r2SCAN+D4 run on ZrTe3 in P21/m finished: volume = 29.9 A^3/atom; vs expt.: volume = 28.95 Å³/atom (293 K, diffraction)
r2SCAN+rVV10 run on PbSb2Te4 in R-3m finished: volume = 33.0 A^3/atom
r2SCAN meta-GGA run on ThAu2Be2 in I4/mmm finished: volume = 17.4 A^3/atom
optB86b-vdW run on Tl2SnGeI6 in R3 finished: volume = 41.4 A^3/atom
r2SCAN+rVV10 run on Cs2Ag2TiS4 in P42/mcm finished: volume = 27.2 A^3/atom; vs expt.: volume = 27.35 Å³/atom (153 K, diffraction)
r2SCAN+rVV10 run on NaZr2AsTe2 in R-3m finished: volume = 24.9 A^3/atom
r2SCAN meta-GGA run on Ag4PbSeI4 in P3m1 finished: volume = 33.3 A^3/atom
r2SCAN meta-GGA run on Th2IrGe2 in C2/m finished: volume = 23.5 A^3/atom
r2SCAN+rVV10 run on NaHgI in Cmcm finished: volume = 30.7 A^3/atom
optB86b-vdW run on SrY2S2F4 in I4mm finished: volume = 16.6 A^3/atom
r2SCAN meta-GGA run on ordered Ge0.2Si0.8C in I-4 finished: volume = 10.6 A^3/atom
r2SCAN meta-GGA run on TiW2C3 in R-3m finished: volume = 10.1 A^3/atom
DFT (PBEsol) run on PtCuIn3Sn in Pmm2 finished: volume = 21.1 A^3/atom
r2SCAN meta-GGA run on tantalum monohydride (TaH) in I-4m2 finished: volume = 10.2 A^3/atom
r2SCAN+rVV10 run on TlNb3Te3 in P63/m finished: volume = 27.3 A^3/atom
r2SCAN+rVV10 run on LiCaLaSe3 in Imm2 finished: volume = 26.1 A^3/atom
r2SCAN+rVV10 run on K2TiOF4 in Pnma finished: volume = 14.4 A^3/atom
r2SCAN+rVV10 run on Ga2CrS4 in C2/m finished: volume = 20.1 A^3/atom
r2SCAN meta-GGA run on LiTc3Pd2 in P-6m2 finished: volume = 14.2 A^3/atom
DFT (PBEsol) run on NaCaHg in Pnma finished: volume = 28.4 A^3/atom
r2SCAN meta-GGA run on Ti2PdN in P63/mmc finished: volume = 12.7 A^3/atom
r2SCAN+rVV10 run on Cs4Ag3AuI8 in Pm finished: volume = 40.2 A^3/atom
r2SCAN meta-GGA run on ordered Sn0.5Ge0.5Se in R3m finished: volume = 25.9 A^3/atom
r2SCAN meta-GGA run on magnesium fluorotitanate (MgTiF6) in R-3 finished: volume = 13.2 A^3/atom